DFT results

When chalcopyrite MgSnP2 is calculated with G0W0 with spin-orbit coupling, the calculated band gap Eg is 2.28 eV.

We ran DFT-HSE06 on ZnBe2S3 (Fdd2) and found that its calculated band gap Eg is 4.10 eV.

We ran DFT-HSE06 on TiSi (Fm-3m) and found that its calculated band gap Eg is 0.00 eV. When TiSi (Pnma) is measured, the band gap is 0 eV (metallic, no gap).

When In7AlP8 (F-43m) is calculated with DFT-HSE06, the calculated band gap Eg is 1.64 eV.

When BaAl2Se2S2 (Cccm) is calculated with r2SCAN+rVV10, the calculated band gap Eg is 3.64 eV.

We ran DFT-HSE06 on KLiS (P63/mmc) and found that its calculated band gap Eg is 3.84 eV.

We ran an optimally tuned hybrid with spin-orbit coupling on K2PdC2 (P-3m1) and found that its calculated band gap Eg is 2.74 eV. As measured, K2PdC2 (P-3m1) has an optical gap of 2.55 eV (at the absorption edge's inflection point, at an unstated temperature, by diffuse reflectance, on a powder).

We ran DFT-HSE06 on MgHgTe2 (I-42d) and found that its calculated band gap Eg is 1.57 eV.

When Ga2GeO5 (P-1) is calculated with DD-RSH-CAM with spin-orbit coupling, the calculated band gap Eg is 6.23 eV.

We ran r2SCANh on Rh2TeO6 (Pnnm) and found that its calculated band gap Eg is 1.38 eV.

When Sr2Ti3O8 (C2/m) is calculated with DFT-HSE06, the calculated band gap Eg is 4.49 eV.

We ran DD-r2SCANH with spin-orbit coupling on Ag3AsSe4 (Pmn21) and found that its calculated band gap Eg is 0.85 eV.

We ran DD-r2SCANH with spin-orbit coupling on Cu2InAlTe4 (I-4) and found that its calculated band gap Eg is 1.34 eV.

We ran DFT-HSE06 on LuSe2 (C2/m) and found that its calculated band gap Eg is 1.61 eV.

When CsZnCl3 (C2/m) is calculated with r2SCAN+rVV10, the calculated band gap Eg is 5.16 eV.

We ran DFT-HSE06 on LiY2TlO (P4/mmm) and found that its calculated band gap Eg is 0.00 eV.